formula & symmetry & theory & V/N [Å3/atom] & experiment \\
\hline
TaPdAu$_{2}$ & P2$_{1}$/m, monoclinic & r²SCAN & 17 & - \\
CdO & Pm-3n & r²SCAN & 20 & CdO (Fm-3m): volume = 12.95 Å³/atom (diffraction) \\
HfNi$_{4}$Cu & F$\bar{4}$3m, cubic & r²SCAN & 12 & - \\
CsBiSe2 & R3m & r²SCAN+rVV10 & 34 & - \\
Sc$_{2}$C & P$\bar{3}$1m, trigonal & r²SCAN & 17 & - \\
Ba2RhPdIn4 & Amm2 & r²SCAN & 27 & - \\
SrCo(CO$_{3}$)$_{2}$ & P$\bar{1}$, triclinic & r²SCAN+U & 12 & - \\
Rb$_{3}$Cu$_{8}$Se$_{6}$ & C2/m, monoclinic & r²SCAN & 21 & volume = 21.53 Å³/atom (diffraction) \\
C$_{13}$H$_{22}$B$_{2}$N$_{2}$Zn & P$\bar{1}$, triclinic & r²SCAN+rVV10 & 9 & - \\
MgZr2Zn2 & P4/mbm & r²SCAN & 19 & - \\
Cs$_{3}$PaF$_{8}$ & C2/c, monoclinic & r²SCAN & 22 & - \\
YAgZnIn & F$\bar{4}$3m, cubic & r²SCAN & 20 & - \\